{"formula": "galena (lead sulfide)", "xc": "PBEsol", "bulk modulus B [GPa]": 60, "measured": "bulk modulus 52.9 GPa"}
{"formula": "AlGaInN3", "sg": "P3m1, #156", "xc": "PET-MAD-S 1.6+D3(BJ) (machine-learned potential)", "elastic stiffness coefficient c44 [GPa]": 70.34, "isotropic Poisson ratio (VRH)": 0.290, "Vickers hardness (empirical model) [GPa]": 13.25, "longitudinal wave velocity of the polycrystalline aggregate [km/s]": 7.204, "transverse sound velocity v_t of the polycrystalline aggregate [km/s]": 3.918, "Debye characteristic temperature from elastic data [K]": 564.0}